Calculated properties

vacancy-ordered double perovskite rubidium hexabromostannate
functional: HSE06@PBE
computed electronic band gap: 2.20 eV

monoclinic YInGa4Al2N8 [Pm, monoclinic], under uniaxial strain of +2.4% in the [100] direction, other dimensions fixed
functional: DFT-PBEsol
computed electronic band gap: 1.32 eV

trigonal Ga2AlP2As [P3m1, trigonal], P = 2 GPa
functional: HSE06@PBE
computed electronic band gap: 2.11 eV

hexagonal FeSe [P63/mmc], -0.75% biaxial strain in the (0001) plane
functional: DFT-PBE
computed electronic band gap: 0.00 eV

defect chalcopyrite zinc aluminum selenide, under uniaxial strain of -3% in the [001] direction, other dimensions fixed
functional: HSE06@PBE
computed electronic band gap: 3.10 eV
experiment: unstrained ZnAl2Se4 (I-4): band gap = 3.52 eV (13 K, optical energy gap)

rhombohedral RuPt2NiSi2 [R-3m, rhombohedral], P = 20 GPa
functional: DFT (LDA)
computed electronic band gap: 0.00 eV

trigonal ScGe2SbTe5 [P3m1, trigonal]
functional: PBE0
computed electronic band gap: 1.29 eV

cadmium chloride, two-dimensional structure, biaxially strained in plane by +1%
functional: DFT-PBE
computed electronic band gap: 4.07 eV

cubic rubidium bromide [Pm-3m, cubic], +2% biaxial strain in (001), no Poisson relaxation
functional: HSE06@PBE
computed electronic band gap: 5.41 eV
experiment: unstrained RbBr (Fm-3m): band gap = 7.2 eV

Sn2Se3S [Cm]
functional: PBE0@PBE
computed electronic band gap: 1.79 eV

Mo2SSe3, two-dimensional structure
functional: RPBE
computed electronic band gap: 1.42 eV

Mg2ZnO3 [P-3m1], -1% uniaxial strain along [0001]
functional: GW (G0W0 from PBE)
computed electronic band gap: 5.13 eV

orthorhombic antimony sulfobromide [Pnma, orthorhombic], biaxially strained by +2.25% in the (001) plane
functional: HSE06@PBE
computed electronic band gap: 2.22 eV
experiment: unstrained SbSBr (Pnma): band gap = 2.2 eV (single crystal, photoconductivity spectrum)

tetragonal BST50 [P4/mmm, tetragonal], P = 3 GPa
functional: TPSS
computed electronic band gap: 2.02 eV
experiment: Ba0.5Sr0.5TiO3 (alloy, Pm-3m): optical gap = 3.96 eV (film)

Ruddlesden-Popper barium orthostannate [I4/mmm, tetragonal]
functional: HSE06@PBE
computed electronic band gap: 4.33 eV

hexagonal TaSiC2 [P63mc, hexagonal], P = 5 GPa
functional: DFT-r2SCAN
computed electronic band gap: 0.00 eV

wurtzite AlN [P63mc], +0.75% biaxial strain in the (0001) plane
functional: HSE06@PBE
computed electronic band gap: 5.44 eV
experiment: unstrained AlN (2H, P63mc): band gap = 6.2 eV (direct)

orthorhombic zirconium titanate [Pmn21, orthorhombic]
functional: DFT-PBEsol
computed electronic band gap: 3.34 eV
experiment: ZrTiO4 (alloy, Pbcn): band gap = 3.65 eV (diffuse reflectance at room temperature)

Pb2ZrNbO6 [P4/mmm], at 20 GPa
functional: DFT-r2SCAN
computed electronic band gap: 0.00 eV

MnCo3 [P4/mmm], +1% biaxial strain in the (001) plane
functional: revPBE
computed electronic band gap: 0.00 eV

trigonal CaZnO2 [P3m1, trigonal]
functional: DFT-PBEsol
computed electronic band gap: 2.24 eV

CuPt-ordered Ga2PAs, under uniaxial strain of +1.5% in the [11-20] direction, other dimensions fixed
functional: HSE06@PBE
computed electronic band gap: 1.35 eV
experiment: unstrained GaP0.5As0.5 (alloy, F-43m): band gap = 2.05 eV

orthorhombic Pb3CdSeTe3 [Pmmm, orthorhombic], under uniaxial strain of -2.4% in the [010] direction
functional: DFT-PBE
computed electronic band gap: 0.00 eV

hexagonal Y2Ni12As7 [P-6, hexagonal]
functional: DFT-PBE
computed electronic band gap: 0.00 eV

monoclinic Al4PAs3 [Cm, monoclinic], in the Ga4PAs3 lattice
functional: DFT-r2SCAN
computed electronic band gap: 1.79 eV

alpha-copper indium diselenide
functional: HSEsol
computed electronic band gap: 0.52 eV
experiment: band gap = 1.0 eV

rhombohedral cobalt aluminide [R-3m, rhombohedral], spin polarisation off
functional: DFT-r2SCAN
computed electronic band gap: 0.00 eV
experiment: CoAl (Pm-3m): band gap = 0 eV (metallic, no gap)

tetragonal Hf2N2O [I4/mmm, tetragonal]
functional: DFT-r2SCAN
computed electronic band gap: 2.38 eV

monoclinic K4ZnHgCl8 [Pm, monoclinic]
functional: vdW-DF-cx
computed electronic band gap: 3.13 eV

rhombohedral Ge2Sn3 [R-3m, rhombohedral]
functional: optB88-vdW
computed electronic band gap: 0.00 eV

tetragonal SnZn3Te4 [P4/mmm, tetragonal]
functional: LAK
computed electronic band gap: 0.00 eV

HfZrS3Se [P3m1]
functional: PBE0@PBE
computed electronic band gap: 1.99 eV